Computed values

According to PBE+D3(BJ), rhombohedral InGaPSb (R3m) (uniaxial [0001] strain of +2.25%) has a N(E) within ~0.2 eV of E$_F$ of 0.172 states/eV per atom and an average band velocity magnitude at E$_F$ of 3.945 10⁵ m/s.
According to PBE, cubic Al$_4$PN$_3$ (P-43m) (remark: doubtful) has a Vickers hardness predicted by an empirical model of 11.28 GPa, a speed of sound (longitudinal, polycrystalline) of 9.220 km/s, a polycrystalline shear wave velocity of 5.053 km/s and a Debye temperature from elastic constants of 716.3 K.
At the PBE+D3(BJ) level, trigonal InGa$_2$AlSe$_4$ (P3m1) shows an atomic volume of 25.7 Å³ per atom.
At the r²SCAN level, orthorhombic SbGaS$_2$Te (Imm2) (at 3 gigapascals) shows an atomic volume of 27.4 Å³ per atom.
At the PBEsol level, trigonal Cd$_5$HgSe$_6$ (P-3m1) (at 0.5 gigapascals) shows an atomic volume of 22.2 Å³ per atom.
According to MACE-MPA-0 (machine-learned potential), monoclinic ZrNbNO$_3$ (P2$_1$) has a bulk elastic modulus of 176 GPa.
At the PBE0@PBE level, quartz (SiO$_2$) (P3$_2$21) (uniaxial [0001] strain of +2%) shows a calculated band-gap energy of 8.23 eV. Experiment gives unstrained SiO2 (quartz, P3121) a band gap of 9.0 eV (approximate).
At the LDA level, rhombohedral Pb$_3$TaPO$_8$ (R3m) shows a calculated minimum direct band gap of 2.826 eV.
At the PBEsol level, rhombohedral TaNb$_3$C$_3$ (R3m) ((0001) in-plane biaxial strain of +1%) shows a calculated band-gap energy of 0.00 eV.
According to rVV10, hexagonal FeTaS$_2$Se$_2$ (P-6m2) has a N(E) within ~0.2 eV of E$_F$ of 0.661 states/eV per atom, an electron spin polarization in an energy window around E$_F$ of -13.24 % and a highest spin moment of any atom of 1.610 μ_B.
At the HSE03 level, cubic perovskite PbSnO3 (Pm-3m) shows a calculated band-gap energy of 2.90 eV. In the lab, PbSnO3 (Fd-3m) shows a band gap of 2.8 eV (powder, UV-vis diffuse reflectance).
At the PBE level, orthorhombic VNbO$_4$ (Cmmm) (uniaxial [100] strain of -3%) shows a total magnetic moment per atom of 0.31 Bohr magnetons per atom.
At the LDA level, orthorhombic InPO$_4$ (Pnma) (remark: doubtful) shows a m$_h$* (harmonic average over directions) of 2.113 m0.
According to PBE, In2GaAlO6 (Cm) has a polycrystalline shear modulus in the Voigt-Reuss-Hill approximation of 36.34 GPa, a polycrystalline Young's modulus (Hill) of 97.32 GPa, a polycrystalline Poisson's ratio ν (Hill average) of 0.339, a speed of sound (longitudinal, polycrystalline) of 5.099 km/s and a polycrystalline shear wave velocity of 2.517 km/s.
At the r²SCAN level, vysotskite (PdS) shows a calculated band-gap energy of 0.17 eV. Experimentally, it has a band gap of 1.6 eV (approximate, n-type).
According to vdW-DF-cx, beta-Si$_3$N$_4$ (P6$_3$/m) has a softest optical mode frequency at q = 0 (negative if unstable) of 169.0 cm-1.
According to LDA, rhombohedral Hg$_2$TeS (R-3m) has a N(E) within ~0.2 eV of E$_F$ of 0.545 states/eV per atom and an average band velocity magnitude at E$_F$ of 5.840 10⁵ m/s.
At the rSCAN level, cubic Al$_2$Mo (Fm-3m) (remark: doubtful) shows an atomic volume of 18.8 Å³ per atom.
According to PET-OMat-S (machine-learned potential), rhombohedral ScInN$_2$ (R-3m) has a formation energy of -0.82 eV atom⁻¹.
At the PBE level, orthorhombic KYGa$_2$Sb$_2$ (Pmm2) shows a N(E) within ~0.2 eV of E$_F$ of 0.354 states/eV per atom.
According to AM05, monoclinic Ti$_3$Nb$_2$Ru$_5$ (P2/m) (under uniaxial strain of +1.6% in the [100] direction, other dimensions fixed) has a N(E) within ~0.2 eV of E$_F$ of 0.754 states/eV per atom.
According to CHGNet 0.3.0 (machine-learned potential), tetragonal CuInGeS$_4$ (I-4) ((001) in-plane biaxial strain of +1.2%) has an atomic volume of 23.1 Å³ per atom.
According to PBE+D3(BJ), CdCl2-type NiCl$_2$ ((0001) in-plane biaxial strain of -3%) (remark: doubtful) has an electron effective mass of 1.54 m0.
According to PBEsol, Pb2BiVO6 (P4/mmm) (at 4 GPa) (remark: not the ground state) has a volume change of -3.024 %.